Simulation summary

compound & symmetry & case & functional & remark & result & lab value \\
\hline
K5Mn2Tl11 & Amm2 & - & DFT-PBE & - & formation energy 0.02 eV per atom & - \\
AuInS2 & P3m1 & - & PBE+D3(BJ) & - & DOS near EF (about ±0.2 eV) 0.176 states/eV per atom; average Fermi velocity 3.643 10⁵ m/s & - \\
cubic palladium diselenide (PdSe2) & Pa-3 & +1.5% biaxial strain in the (110) plane, other dimensions held & DFT-r2SCAN & - & ⟨dNN⟩ 2.475 angstrom; smallest first-neighbour distance of palladium 2.630 angstrom; distance from palladium to the furthest atom in its first coordination sphere 2.661 angstrom & - \\
orthorhombic TiMoP & Pmn21 & +2.4% biaxial strain in the (001) plane & DFT-PBEsol & doubtful & strain energy 18.57 meV/atom & - \\
hexagonal SrPtAs & P63/mmc & -2.4% uniaxial strain along [1-100] & DFT-PBE & - & lowest q = 0 optical phonon frequency ν_opt (minus sign if imaginary) 46.60 cm^-1 & - \\
tetragonal Ba2La2MnO6 & I4/mmm & -1% uniaxial strain along [110] & DFT-PBEsol & doubtful & DOS near EF (about ±0.4 eV) 0.203 states/eV per atom; spin polarization near the Fermi level -37.01 % & - \\
w-BN & P63mc & +0.8% biaxial strain in the (10-10) plane & PET-OMat-S (machine-learned potential) & - & strain energy 2.280 meV/atom; average in-plane normal stress (+ tensile, − compressive) 7.506 GPa & - \\
β-chromium phosphate & - & - & DFT-r2SCAN & not the ground state & net spin moment 0.50 Bohr magnetons per atom & - \\
spinel cadmium indate & - & +0.8% biaxial strain in the (001) plane & DFT-PBE & - & ρ 6.601 g/cm3; ⟨dNN⟩ 2.215 angstrom; smallest first-neighbour distance of indium 2.211 angstrom; distance from indium to the furthest atom in its first coordination sphere 2.225 angstrom; strain perpendicular to the (001) plane -1.045 % & unstrained CdIn2O4 (spinel, Fd-3m): density 6.92 g/cm³ (powder) \\
orthorhombic Cu6GaPb & Pmm2 & -3% uniaxial strain along [100] & DFT-PBEsol & - & DOS near EF (about ±0.2 eV) 0.287 states/eV per atom; strain energy 4.088 meV/atom; tension-positive uniaxial stress -3.350 GPa & - \\
tetragonal ScIrSi3 & I4mm & +1.5% uniaxial strain along [110] & DFT-PBE & - & calculated band gap Eg 0.00 eV & - \\
rhombohedral MoAsBr & R3m & at 2 GPa & PET-MAD-S 1.6+D3(BJ) (machine-learned potential) & - & lowest q = 0 optical phonon frequency ν_opt (minus sign if imaginary) 148.0 cm^-1 & - \\
trigonal BeGeP2 & P3m1 & - & DFT-PBEsol & - & ρ 3.453 g/cm3; ⟨dNN⟩ 2.199 angstrom; a 3.641 angstrom; c 6.014 angstrom; P-site bond length averaged over the 4 nearest neighbours 2.252 angstrom & - \\
t-hafnium oxide & - & at 9 GPa & DFT (LDA) & - & a 3.492 angstrom; c 4.992 angstrom; ρ 11.48 g/cm3; ⟨dNN⟩ 2.049 angstrom; smallest first-neighbour distance of oxygen 2.049 angstrom; distance from oxygen to the furthest atom in its first coordination sphere 2.496 angstrom & HfO2 (phase not stated) at ambient pressure: density 10.2 g/cm³ \\
zincblende cadmium selenide & F-43m & +2% biaxial strain in the (001) plane, other dimensions held & DFT-PBE & - & hole effective mass mh* harmonically averaged over directions 0.118 m_0; strain energy 5.925 meV/atom; average in-plane normal stress (+ tensile, − compressive) 1.765 GPa & unstrained CdSe (P63mc): hole mass 0.6 m_e \\
MnCo6Pt & P4/mmm & +1.5% biaxial strain in the (100) plane, other dimensions held & DFT-PBEsol & doubtful & maximum local spin moment 2.115 Bohr magnetons & - \\
NbSn2SSe5 & - & free-standing 2D crystal, +1% biaxial strain in its plane & DFT-PBE & doubtful & work function 5.39 eV & - \\
tetragonal RhCuAl4 & I422 & +3.6% uniaxial strain along [001] & revPBE & doubtful & DOS near EF (about ±0.2 eV) 0.376 states/eV per atom & - \\
wurtzite-stannite CZTS & - & - & MACE-MPA-0 (machine-learned potential) & - & volume per atom 20.4 Å³/atom & Cu2ZnSnS4 (I-4): volume 20.02 Å³/atom (293 K, diffraction) \\
Ti2TaPd3Ge3 & Amm2 & -1.5% biaxial strain in the (100) plane & DFT-PBE & - & volume per atom 15.7 Å³/atom & - \\
hexagonal NbMoN2 & P-6m2 & - & DFT-r2SCAN & - & a 2.890 angstrom; c 11.51 angstrom; ρ 8.652 g/cm3; ⟨dNN⟩ 2.198 angstrom; smallest first-neighbour distance of niobium 2.222 angstrom; distance from niobium to the furthest atom in its first coordination sphere 2.223 angstrom & - \\
In2AlGaSb2As2 & Fmm2 & - & MACE-MPA-0 (machine-learned potential) & - & ΘD (elastic) 226.3 K & - \\
cubic cesium lead iodide (CsPbI3) & Pm-3m & on the lattice of CsPbBr3 & vdW-DF-cx & - & me* 0.08 m_0 & - \\
tetragonal molybdenum phosphide (MoP) & I41md & on the lattice of TaP & LAK & - & DOS near EF (about ±0.2 eV) 0.596 states/eV per atom; average Fermi velocity 4.018 10⁵ m/s & - \\
orthorhombic KHg2 & Imma & +1.2% uniaxial strain along [100] & PET-MAD-S 1.6 (machine-learned potential) & - & volume per atom 31.8 Å³/atom & unstrained KHg2 (Imma): volume 30.55 Å³/atom (diffraction) \\
BaAl2TiO6 & R32 & - & DFT-r2SCAN & - & hole effective mass mh* harmonically averaged over directions 1.019 m_0 & - \\
Ta3Se4S2 & - & free-standing 2D crystal & DFT-r2SCAN & - & work function 4.87 eV & - \\
D022 titanium trialuminide & - & at 3 GPa & DFT (LDA) & - & volume per atom 14.8 Å³/atom & - \\
beta-lithium gallate & - & -1.5% uniaxial strain along [010] & GLLB-SC & - & me* 0.47 m_0 & - \\
trigonal Cr3O & P-31c & +1.2% uniaxial strain along [0001] & DFT-PBEsol & - & a 4.520 angstrom; c 9.011 angstrom; ρ 7.165 g/cm3; ⟨dNN⟩ 1.985 angstrom; smallest first-neighbour distance of oxygen 1.983 angstrom; distance from oxygen to the furthest atom in its first coordination sphere 2.003 angstrom & - \\
cubic Ti4C3N & Pm-3m & - & DFT-r2SCAN & - & DOS near EF (about ±0.2 eV) 0.206 states/eV per atom & - \\
hexagonal Al2SeS & P-6m2 & P-6m2 order with 0% unlike pairs & PET-MAD-S 1.6+D3(BJ) (machine-learned potential) & - & formation energy -0.93 eV per atom & - \\